Calculated properties

| crystal | space group | functional | remark | elastic constant C33 [GPa] | elastic constant C44 [GPa] | elastic constant C66 [GPa] | measured |
|---|---|---|---|---|---|---|---|
| hP12-tungsten diboride | P63/mmc, No. 194 | rev-vdW-DF2 | - | 681 | 222 | 224 | - |
| rhombohedral BFO | - | HSE06+D3 | - | 164 | 42.3 | 57.2 | C44 = 40 GPa (by acoustic pump-probe spectroscopy, on a single crystal) |
| CaTi2O4-type magnesium chromite | - | PBE0 | - | 389 | 137 | 121 | - |
| Ti3GeC2 | P63/mmc | LAK | - | 350 | 141 | 138 | - |
| cadmium silicon phosphide (CdSiP2) | I-42d, No. 122 | PBE0 | - | 112 | 59.0 | 55.6 | - |
| lead(II) fluoride (PbF2) | Fm-3m, No. 225 | HSEsol | - | 118 | 24.5 | 24.5 | C44 = 24.54 GPa (fluorite, single crystal) |
| zinc-blende boron phosphide | - | GGA-PBEsol | - | 346 | 188 | 188 | C44 = 160 GPa (293 K) |
| orthorhombic cesium lead tribromide | Pnma, No. 62 | revPBE+D3 | - | 18.3 | 5.5 | 6.1 | - |
| Na2MgC2O6 | R-3, No. 148 | AM05 | - | 85.9 | 19.3 | 60.9 | - |
| gamma'-molybdenum monocarbide | - | revPBE | - | 464 | 157 | 175 | - |
| D024 Ni3Ti | - | RPBE | - | 336 | 79.5 | 96.1 | - |
| potassium lead chloride (KPb2Cl5) | P21/c, No. 14 | revPBE+D3 | it relaxed far from the starting structure | 37.3 | 13.0 | 15.7 | - |